We ran DFT-r2SCAN on hexagonal ordered Ti0.5Zr1.5Si0.5Ge0.5 (P-6m2) and found that its volume is 18.2 Å3/atom. We ran r²SCAN+D3(BJ) on nevskite (BiSe) (P-3m1) (+1.5% uniaxial strain along [1-100]) and found that its volume is 30.1 Å3/atom. In the lab, unstrained BiSe (Fm-3m) shows a volume of 26.87 Å³/atom (diffraction). When tetragonal hafnium(IV) silicate (I4_1/amd) (+1% equibiaxial strain in (001)) is calculated with DFT-PBEsol, the volume is 10.9 Å3/atom. Experiment gives unstrained HfSiO4 (I41/amd) a volume of 10.73 Å³/atom (diffraction). We ran PET-OMat-S (machine-learned potential) on HT-GePtTi (Pnma) (-0.75% equibiaxial strain in (001)) and found that its volume is 15.7 Å3/atom. We ran DFT-PBEsol on CuAl2-type iron digermanide (-1.5% [001] uniaxial strain) and found that its volume is 13.6 Å3/atom. When CaCdOS (P63mc) (+1% uniaxial strain along [0001]) is calculated with SCAN, the volume is 19.6 Å3/atom. We ran DFT-HSE06 on CdPb4S5 (I4/mmm) and found that its volume is 25.8 Å3/atom. We ran MACE-MPA-0 (machine-learned potential) on orthorhombic TeZr2 (Cmcm) (-3% equibiaxial strain in (010)) and found that its volume is 21.3 Å3/atom.